In the lab, Cu2Ag2O3 (I41/amd) shows an optical gap of 2.2 eV (direct, RF sputtered film). Within DFT (r2SCAN), Cu<sub>2</sub>Ag<sub>2</sub>O<sub>3</sub> (space group I4<sub>1</sub>/amd) is found to have a calculated E<sub>g</sub> (direct) of 0.88 eV.
Within hybrid DFT (HSE06), beta-K<sub>2</sub>Te<sub>2</sub> (space group P6<sub>3</sub>/mmc) is found to have a calculated E<sub>g</sub> (direct) of 1.45 eV.
Within hybrid DFT (HSE06), Al<sub>2</sub>Cu<sub>2</sub>Te<sub>3</sub>S (space group C2) is found to have a calculated E<sub>g</sub> (direct) of 2.06 eV.
CaGeN2 (space group I-42d) was studied in hybrid DFT (HSE06), where its calculated E<sub>g</sub> (direct) equals 4.00 eV and its calculated E<sub>g</sub>^SOC equals 4.00 eV.
Within hybrid DFT (HSE06), ErVO4 (space group I41/amd) (remark: 4f levels left out) is found to have a calculated E<sub>g</sub> (direct) of 4.48 eV.
Within r2SCANh, Hf<sub>3</sub>Sr<sub>4</sub>O<sub>10</sub> (space group Cmce) is found to have a calculated E<sub>g</sub> (direct) of 5.33 eV, a ρ of 6.535 g/cc and an energy above the lowest-energy combination of other phases of 183 meV atom⁻¹.
Experimentally, SnO (P4/nmm) has a smallest direct gap of 2.5 eV and a band gap of 0.7 eV. Within hybrid DFT (HSE06), α-SnO (space group P4/nmm) is found to have a calculated E<sub>g</sub> (direct) of 2.58 eV and a calculated E<sub>g</sub>^SOC of 0.27 eV.
Within hybrid DFT (HSE06), Zr<sub>2</sub>HfSe<sub>6</sub> (space group P-3m1) is found to have a calculated E<sub>g</sub> (direct) of 1.86 eV.
Experiment gives Li2TeS3 (P21/c) an optical gap of 1.95 eV (at an unstated temperature, from the optical absorption spectrum). Within hybrid DFT (HSE06), Li2TeS3 (space group P21/c) is found to have a calculated E<sub>g</sub> (direct) of 1.65 eV.
Sc<sub>2</sub>OSe<sub>2</sub> (space group Pnma) was studied in hybrid DFT (HSE06), where its calculated E<sub>g</sub> (direct) equals 2.11 eV.
Ti<sub>3</sub>Mn<sub>2</sub>O<sub>8</sub> (space group Pmna) was studied in hybrid DFT (HSE06), where its calculated E<sub>g</sub> (direct) equals 3.60 eV, its ρ equals 4.13 g/cc and its energy above the lowest-energy combination of other phases equals 45 meV atom⁻¹.
AgEuF<sub>4</sub> (space group I4<sub>1</sub>/amd) was studied in DFT (r2SCAN), where its calculated E<sub>g</sub> (direct) equals 0.13 eV.
Within hybrid DFT (HSE06), hexagonal LiBH<sub>4</sub> is found to have a calculated E<sub>g</sub> (direct) of 8.48 eV.
In the lab, GaTlSe2 (C2/c) shows a band gap of 1.93 eV (indirect). Within hybrid DFT (HSE06), GaTlSe<sub>2</sub> (space group I4/mcm) is found to have a calculated E<sub>g</sub> (direct) of 1.03 eV and a calculated E<sub>g</sub>^SOC of 0.83 eV.
Within hybrid DFT (HSE06), HfZrO4 (space group P21) is found to have a calculated E<sub>g</sub> (direct) of 5.91 eV, a ρ of 8.24 g/cc and an energy above the lowest-energy combination of other phases of 23 meV atom⁻¹.
In<sub>2</sub>Cd<sub>3</sub>S<sub>6</sub> (space group R3) was studied in hybrid DFT (HSE06), where its calculated E<sub>g</sub> (direct) equals 2.28 eV.
Within DFT (r2SCAN), Sb<sub>2</sub>AsSe<sub>2</sub> (space group C2/m) is found to have a calculated E<sub>g</sub> (direct) of 0.44 eV.
Within hybrid DFT (HSE06), Mg3O(OH)4 (space group P-3m1) is found to have a calculated E<sub>g</sub> (direct) of 5.56 eV.
ordered MgTe<sub>0.2</sub>S<sub>0.8</sub> (space group I4/mmm) was studied in hybrid DFT (HSE06), where its calculated E<sub>g</sub> (direct) equals 2.94 eV.
kalicinite (KHCO<sub>3</sub>) was studied in hybrid DFT (HSE06), where its calculated E<sub>g</sub> (direct) equals 7.20 eV.
Pd<sub>4</sub>Zr<sub>3</sub>Sb<sub>4</sub> (space group I-42m) was studied in r2SCANh, where its calculated E<sub>g</sub> (direct) equals 1.50 eV, its ρ equals 7.88 g/cc and its energy above the lowest-energy combination of other phases equals -98 meV atom⁻¹.
Bi2SnSe4 (space group R-3m) was studied in hybrid DFT (HSE06), where its calculated E<sub>g</sub> (direct) equals 0.74 eV and its calculated E<sub>g</sub>^SOC equals 0.19 eV.
ordered MgTe<sub>0.25</sub>S<sub>0.75</sub> (space group Pm-3m) was studied in hybrid DFT (HSE06), where its calculated E<sub>g</sub> (direct) equals 2.67 eV.
Sr4As2O (space group I4/mmm) was studied in hybrid DFT (HSE06), where its calculated E<sub>g</sub> (direct) equals 1.90 eV.
Within hybrid DFT (HSE06), Al<sub>2</sub>TeSe<sub>2</sub> (space group Cc) is found to have a calculated E<sub>g</sub> (direct) of 1.94 eV.
Within hybrid DFT (HSE06), Sc<sub>4</sub>Sr<sub>3</sub>O<sub>9</sub> (space group R3) is found to have a calculated E<sub>g</sub> (direct) of 5.11 eV.
Within hybrid DFT (HSE06), CaRbI<sub>3</sub> (space group Pnma) is found to have a calculated E<sub>g</sub> (direct) of 4.64 eV.
Within hybrid DFT (HSE06), CaNbO4 (space group P-1) is found to have a calculated E<sub>g</sub> (direct) of 4.77 eV.
ordered Mg<sub>0.8</sub>Hg<sub>0.2</sub>S (space group R3m) was studied in hybrid DFT (HSE06), where its calculated E<sub>g</sub> (direct) equals 2.28 eV and its calculated E<sub>g</sub>^SOC equals 2.27 eV.
When HfCuNaSe3 (P21/m) is measured, the band gap is 1.3 eV (powder, diffuse reflectance). Within hybrid DFT (HSE06), HfCuNaSe<sub>3</sub> (space group Pnma) is found to have a calculated E<sub>g</sub> (direct) of 1.13 eV and a calculated E<sub>g</sub>^SOC of 1.10 eV.
As measured, Cd0.2Zn0.8S (alloy, F-43m) has a band gap of 3.25 eV (film, 190 nm, optical absorption). ordered Cd<sub>0.2</sub>Zn<sub>0.8</sub>S (space group P3m1) was studied in hybrid DFT (HSE06), where its calculated E<sub>g</sub> (direct) equals 2.57 eV and its calculated E<sub>g</sub>^SOC equals 2.54 eV.
Ag<sub>2</sub>PS<sub>3</sub> (space group P2<sub>1</sub>2<sub>1</sub>2<sub>1</sub>) was studied in hybrid DFT (HSE06), where its calculated E<sub>g</sub> (direct) equals 2.69 eV, its ρ equals 4.21 g/cc and its energy above the lowest-energy combination of other phases equals 1 meV atom⁻¹.